Simulation summary

compound, space group, case, experiment, theory, remark, result
yttrium monofluoride, -, two-dimensional structure, -, HSE06, doubtful: this k-mesh is coarse for a metal, work function 2.94 eV
MoSeTe, Pm, -, -, optB88-vdW, -, density of states within about 0.4 eV of the Fermi level 0.338 states/eV per atom
NbO5Ta, P2_1/m, "(0 1 0) facet, 5.7 Å slab", -, HSE06@PBE, -, ionization potential 7.36 eV
BiSSe2Y, R3m, "two-dimensional structure, 3 monolayers", -, PBE+D3(BJ), -, cleavage energy 0.48 J/m²
orthorhombic zinc silicon nitride, -, "(1 0 0) facet, 5.3 Å slab", -, PBE, -, ionization potential 5.46 eV
R8 elemental silicon, R-3, "(10-11) facet, film thickness: 15.0 Å, termination: H", "bulk Si (phase not stated): band gap 1.12 eV (indirect, intrinsic)", WC, doubtful: the gap is so narrow that the bands may be crossed or inverted, theoretical band gap 0.13 eV
AlBiCo2, P2_1, "(0 0 1) facet, 15.0 Å slab", -, PBE, -, theoretical band gap 0.00 eV
Si3GeSn2, P3m1, "(11-20) surface, 6.3 Å film, hydrogen-capped", -, LDA, doubtful: it includes the strain energy of another functional's geometry, surface energy relative to the bulk and H2 molecules 0.038 J/m²
zinc orthosilicate-II, -, "B on the Si site (B_Si), 1-in-4 replacement", "undoped Zn2SiO4 (willemite, R-3): band gap 5.4 eV", LDA, -, theoretical widest gap near the Fermi level 2.982 eV; theoretical gap between filled and empty levels 0.000 eV
Ba4In2S5Te2, P4/mbm, "neutral vacancy on the In sublattice (V_In), 26-atom simulation cell, with respect to the elemental phases", -, LAK, doubtful: it includes the strain energy of another functional's geometry, defect formation energy 4.68 eV
Cd2PI, R3m, "(11-20) surface, 6.5 Å film", -, HSE06@PBE, -, ionization potential 5.88 eV
Co7Ge6Ti4, Im-3m, "Ru on the Co site (Ru_Co) (6-fold site), doped with 7.14% ruthenium", -, LDA, -, lattice constant a 7.519 Å; mean distance from the doped site to its 6 nearest neighbours 2.411 Å; change in volume per atom 1.286 %
Bi3Sb5, R3m, "neutral Sb-on-Bi antisite defect (Sb_Bi), simulation box of 32 atoms", -, PBE, -, mean outward shift of the defect site's first shell of neighbours -0.071 Å; largest shift of a host atom 0.071 Å
ordered Cd0.25Mg0.75Se0.25Te0.5S0.25, Pmm2, -, -, LDA, -, bulk modulus 47 GPa
LaP2Ru2, I4/mmm, "(1 0 1) facet, 11.3 Å slab", -, MACE-MPA-0 (machine-learned potential), -, surface energy 1.31 J/m²
rutile-type ruthenia, -, "neutral vacancy on the Ru sublattice (V_Ru), supercell of 24 atoms, under ruthenium-rich conditions", -, PBEsol, -, defect formation energy 2.91 eV
wurtzite GaAs, P63mc, "(10-10) surface, 14.0 Å film", "bulk GaAs (zincblende, F-43m): band gap 1.4 eV", LDA, -, theoretical smallest direct gap 0.671 eV
NbO6Ta2W, Cm, -, -, PBEsol, -, volume 11.2 Å³ per atom
BrCl5Mg3, -, two-dimensional structure, -, r²SCAN+D3(BJ), -, ionization potential 8.26 eV
Al5TaTi2, P4/mmm, "Nb on the Ta site (Nb_Ta), 1-in-4 replacement", -, PET-OMat-S (machine-learned potential), -, substitution energy -0.26 eV
Au5Ca, F-43m, "neutral vacancy on the Au sublattice (V_Au) (16-fold site), simulation box of 24 atoms", -, PBE, -, density of states within about 0.4 eV of the Fermi level 0.292 states/eV per atom
ordered Zn0.5Cd0.5O, P4/mmm, -, -, optB88-vdW, -, bulk modulus 156 GPa
BaSr3Sn4O12, P-42m, -, -, MACE-MPA-0 (machine-learned potential), -, volume 14.0 Å³ per atom
fcc gold, -, -, volume 16.96 Å³/atom (diffraction), PBEsol, -, volume 17.0 Å³ per atom